First-principles data

| Compound | Space group | Method | Cell parameter a [Å] | Cell parameter along the c axis [Å] | measured |
|---|---|---|---|---|---|
| Be4B | P4/nmm | revPBE | 3.370 | 7.050 | a = 3.38, c = 7.06 Å (295 K) |